Compound, Symmetry, Case, Functional, Remark, Result, measured
NdRh3Sb2, C2/m, (001)-oriented surface, DFT (r2SCAN), -, electron work function 3.28 eV, -
Pb4Zr3TiO12, Pm, start: r²SCAN, GW (G0W0 from r²SCAN), -, computed E_gap 4.27 eV, -
RuGa15Ge4Sb8Te4, Cm, -, r²SCAN+rVV10, -, compression modulus 56 GPa, -
BiAsO4, I41/amd, -, "derived from HSE06, and from the study of self-trapping (r²SCAN, with the carrier's self-interaction removed), with any spin-orbit correction", -, computed band gap (including any spin-orbit correction) minus the self-trapped hole level depth 2.96 eV, -
Bi2AlS4Cl, P21/m, -, HSE06+D3, -, net spin moment 0.00 μB/atom, -
Sc3Ni2Ga9, Immm, -, r²SCAN+rVV10, -, elongation ratio of the Wulff shape 1.05; ECS flatness 1.02; percentage area of the main crystallographic form in the equilibrium habit 33 %; weighted surface energy γ̄ (Wulff shape) 1.412 J m-2; formation energy E_f of 5 nm NPs -0.382 eV per atom; equilibrium crystal shape (ECS) sphericity Ψ 0.96, -
K2NaFeO3, C2/m, -, DFT (r2SCAN), -, weighted surface energy γ̄ (Wulff shape) 0.48 J m-2; percentage area of the main crystallographic form in the equilibrium habit 45 %; ECS flatness 1.581; elongation ratio of the Wulff shape 1.21; equilibrium crystal shape (ECS) sphericity Ψ 0.84; formation energy E_f of 5 nm NPs -1.559 eV per atom, -
La2ZnSnO6, P21/c, -, DFT (r2SCAN), -, G 61 GPa; modulus of elasticity 162 GPa, -
Nb3B2, P4/mbm, (201)-oriented surface, DFT (r2SCAN), -, adsorption energy of the undissociated N2 molecule with the r²SCAN meta-GGA -1.40 eV, -
Sc2MoO6, P42/mnm, -, hybrid DFT (HSE06), -, computed min. direct gap 3.10 eV, -
ordered Ga0.5Al0.5Sb, R3m, "temperature: 300, carriers: holes, doping: 19", phonons at Γ and the response to a field (r²SCAN+rVV10), -, static permittivity entered in the AMSET transport calculation 13.7; effective polar optical phonon energy ħω_po 32 meV, -
CuAs, P63/mmc, -, DFT (r2SCAN), -, enthalpy of formation 0.06 eV per atom, -
Sc2ZrN3, I4/mmm, (110)-oriented surface, DFT (r2SCAN), "on (110), N next to Zr, H to N", "E_FS(NH3 dissociation, adjacent fragments, r²SCAN) -0.50 eV", -
CoPd8, I4/mmm, -, DFT (r2SCAN), -, G 65 GPa; modulus of elasticity 174 GPa, -
Bi3InTa4O16, P1, -, hybrid DFT (HSE06), -, volume per atom 13.2 Å³ per atom, -
GaTi6N4, Cmcm, -, "r²SCAN, for its lowest face", -, γ_s 1.68 J m-2; work function Φ 3.46 eV, -
La2Ir2Si, C2/c, (31-1)-oriented surface, DFT (LDA), -, surface formation energy 1.31 J m-2, -
ordered Mg0.25Hg0.75Te, P-43m, missing tellurium atom, the study of a defect in DD-RSH-CAM (in r²SCAN+rVV10's lattice), -, distance of the deepest anion-vacancy transition level from the closest band edge in DD-RSH-CAM 0.31 eV; E_C − E_D (DD-RSH-CAM) 0.31 eV, -
TiNb4In, Cm, -, DFT (r2SCAN), -, net spin moment 0.00 μB/atom, -
Ba2LuSbO6, Fm-3m, -, DFT (r2SCAN), -, calculated density 7.57 g/cm^3; signed distance to the hull of all other phases (positive above) -120 meV/atom; E_coh 5.75 eV per atom, -
Na3Ca2BiO6, Fddd, -, DFT (r2SCAN), -, enthalpy of formation -2.12 eV per atom, -
Sc5Pt2Sb, I4/mcm, -, DFT (PBEsol), -, calculated density 7.45 g/cm^3; signed distance to the hull of all other phases (positive above) 27 meV/atom; N(E_F) 0.73 per eV per atom, -
PbCd11(CN2)12, C2/m, -, B3LYP, -, computed E_gap 3.87 eV, -
Hg8Cd3VTe12, P1, (010) surface, r²SCAN+rVV10, -, surface formation energy 0.29 J m-2, -
double perovskite Sr2YSbO6, -, -, hybrid DFT (HSE06), -, computed min. direct gap 5.92 eV; calculated density 5.73 g/cm^3; signed distance to the hull of all other phases (positive above) -63 meV/atom, -
SrZnO2, Pnma, -, hybrid DFT (HSE06), -, computed E_gap 3.85 eV, "SrZnO2 (Pnma): band gap = 3.95 eV (nanostructure, optical absorption edge)"
Mn3Co2RhAs3, Amm2, (120)-oriented surface, DFT (r2SCAN), -, surface formation energy 1.18 J m-2, -
half-Heusler ZrRuSb, -, -, DFT (PBEsol), -, compression modulus 151 GPa, -
YbB4, P4/mbm, -, r²SCAN+rVV10, -, volume per atom 10.0 Å³ per atom, -
Ba3Au4Sb4, C2/m, -, r²SCAN+rVV10, -, compression modulus 57 GPa, -
Zn3Se2S, Cc, bromine on the selenium site, a hydrogen-like model (on r²SCAN's band mass), a hydrogen-like estimate, "HSE06 trap depth of the deepest defect level, relative to the nearest band edge 0.03 eV; HSE06 depth of the Br donor level below the CBM 0.03 eV", -
pyrochlore Ca2Sb2O7, -, -, hybrid DFT (HSE06), -, "n-type Fermi surface complexity factor N_v*K* from HSE06 1; m_e* (HSE06, lightest direction) 0.31 m₀; maximum eigenvalue of the electron effective mass tensor at the HSE06 level 0.31 m₀; assured electron Fermi-surface complexity factor N_v*K* at the HSE06 level 1; assured conduction-band density of states effective mass at the HSE06 level 0.30 m₀; smallest vertical energy difference, up to 5 eV, between the electron band and the next band near the conduction band edge in HSE06 4.39 eV", -